{"formula": "GaB2N2Sb", "sg": "Cm", "xc": "PET-OMAD-S (machine-learned potential)", "bulk elastic modulus [GPa]": 58}
{"formula": "hafnium(III) nitride", "sg": "P63/mmc, No. 194", "xc": "DFT-LDA", "mean atomic volume [Å³ per atom]": 11, "experiment": "HfN (Fm-3m): volume = 11.53 Å³/atom (diffraction)"}
{"formula": "ordered MoSe1.5Te0.5", "sg": "Imm2, No. 44", "case": "(010) plane strained biaxially by -1.5%", "xc": "r2SCAN+D3(BJ)", "calculated minimum direct band gap [eV]": 1.044, "experiment": "MoSe1.5Te0.5 (alloy, P63/mmc): optical gap = 1.42 eV (1 layer, photoluminescence peak)"}
{"formula": "Mn4Ir2O9", "sg": "P-3c1, No. 165", "xc": "PBE+U", "magnetic moment per atom [μ_B/atom]": 1.1}
{"formula": "fcc hafnium metal", "xc": "GGA-PBEsol", "remark": "doubtful", "mean atomic volume [Å³ per atom]": 21, "experiment": "Hf (P63/mmc): volume = 22.38 Å³/atom (diffraction)"}
{"formula": "ordered InGa0.5Al0.5S3", "sg": "R3, No. 146", "xc": "SevenNet-0 (machine-learned potential)", "remark": "without LO-TO splitting", "highest phonon wavenumber at q = 0 (without LO–TO splitting) [1/cm]": 334}
{"formula": "Mn4SrO8", "sg": "R-3m, No. 166", "xc": "SevenNet-l3i5 (machine-learned potential)", "remark": "without LO-TO splitting", "highest phonon wavenumber at q = 0 (without LO–TO splitting) [1/cm]": 559}
{"formula": "Mg2BaP2", "sg": "P-3m1, No. 164", "case": "(0001) plane strained biaxially by +0.75%", "xc": "optB88-vdW", "mean atomic volume [Å³ per atom]": 25}
{"formula": "Al4TeSe2S", "sg": "P3m1", "xc": "SevenNet-l3i5+D3(BJ) (machine-learned potential)", "remark": "without LO-TO splitting", "highest phonon wavenumber at q = 0 (without LO–TO splitting) [1/cm]": 513}
{"formula": "AlGa2BP4", "sg": "Pm, No. 6", "case": "(001) plane strained biaxially by -4.5%", "xc": "GGA-PBEsol", "maximum distance from Al to its first-shell neighbors [Å]": 2.307, "ε_⊥ (normal to the (001) plane) [%]": 2.824}
{"formula": "half-Heusler titanium cobalt antimonide", "case": "(111) plane strained biaxially by +2.4%", "xc": "GGA-PBE", "strain-induced change in total energy [meV per atom]": 14.02, "direction-averaged in-plane stress σ_ip (positive for tension) [GPa]": 5.507}
{"formula": "TiRuIr2Si8", "sg": "P2/m", "case": "at 4 GPa", "xc": "GGA-PBEsol", "mean atomic volume [Å³ per atom]": 15}